DFT results

crystal  space group  system  method  remark  result  observed
ilmenite-type LiNbO3  R-3  -1.5% biaxial strain in the (0001) plane  PET-OMAD-S (machine-learned potential)  -  average volume per atom 10.8 Å^3/atom  unstrained LiNbO3 (R-3): volume = 11.26 Å³/atom (diffraction)
AlAs2In2Sb  I-4m2  -  r2SCAN meta-GGA  -  computed minimum direct band gap 0.451 eV  -
InCu7O4  P2/m  -  r2SCAN+rVV10  doubtful: the gap is so narrow that the bands may be crossed or inverted  computed band gap E_g 0.04 eV  -
ordered Hg0.5Zn0.5S  R3m  2 GPa  Stillinger-Weber (force field)  -  lowest optical-branch frequency at the BZ center (negative for an imaginary mode) 81.04 cm^-1  -
As2Ni4Ta  P4_2/mnm  -  DFT (PBE)  -  average volume per atom 12.9 Å^3/atom  -
CoIr3Sb4Zr4  P-43m  -  DFT (PBEsol)  -  G_VRH 76.66 GPa; VRH-averaged elastic modulus E 198.4 GPa; elastic tensor component C11 262.9 GPa; elastic tensor component C12 109.1 GPa; elastic tensor component C44 76.50 GPa  -
B3FePt6Zn5  Cmcm  -  DFT (PBE)  -  magnetization M 0.20 μ_B/atom  -
MgS2  R-3m  +3% [0001]/[1-100] shear strain  DFT (PBEsol)  -  lowest optical-branch frequency at the BZ center (negative for an imaginary mode) 156.3 cm^-1  -
I2Te2Zr  -  freestanding sheet  DFT-LDA  doubtful: it includes the strain energy of another functional's geometry  formation energy from the elements -0.86 eV/atom  -
C6Si5Sn  P31m  -  HSE06@PBE  -  computed band gap E_g 3.35 eV  -
Co2CuNi2Pd  P3m1  +2% [0001] uniaxial strain  EAM (force field)  -  strain energy E_s 3.331 meV atom⁻¹; σ (uniaxial, tension positive) 4.419 GPa  -
Li3SbTe4  Pm-3m  -  revPBE  doubtful: it includes the strain energy of another functional's geometry  formation energy from the elements -0.26 eV/atom  -